Simulation summary

When Zn7InCrSn3ON11 in #31 is calculated with MS2, the mass per unit volume is 6.23 g/cm^3.
We ran HSE06 on wolframite-type ScNbO4 in P2/c and found that its calculated direct gap E_g^dir is 5.17 eV and its calculated SOC-corrected band gap is 5.13 eV. Experiment gives it an optical gap of 4.8 eV (from a fit with excitons, not a Tauc plot, at room temperature, by diffuse reflectance, on a powder) and a band gap of 4.8 eV (monoclinic wolframite-type, powder, UV-vis diffuse reflectance).
When hexagonal antiperovskite Ba3BiN is calculated with phonons at Γ and the response to a field (r2SCAN+rVV10), the low-frequency dielectric constant used as input to AMSET is 32.0 and the effective polar optical phonon energy is 22 meV.
When InSb2O6 in P-31m is calculated with r2SCAN+rVV10, the plasma frequency along the a axis is 3.50 eV, the plasma frequency for light polarized along b is 3.50 eV, the ω_p,c is 2.08 eV and the largest principal plasma frequency is 3.50 eV.
We ran PBEsol on LiTi5N6 in C2/m and found that its ΔH_f is -1.8 eV per atom.
We ran r2SCAN+rVV10 on a (10-10)-oriented surface of RaTiS3 in #194 and found that its E_surf is 0.5 J/m2.
When CdZnO2 in #115 (temperature: 300) is calculated with r2SCAN, the phonon thermal conductivity along the c axis at room temperature from r2SCAN Boltzmann transport calculations is 11.67 W/m-K and the increase in κ_L from natural abundance to isotopically pure at room temperature in r2SCAN is 5.6 %.
When W5TeO18 in #147 is calculated with r2SCAN+U (remark: without LO-TO splitting), the highest-frequency Γ mode without LO–TO splitting is 1055 cm^-1.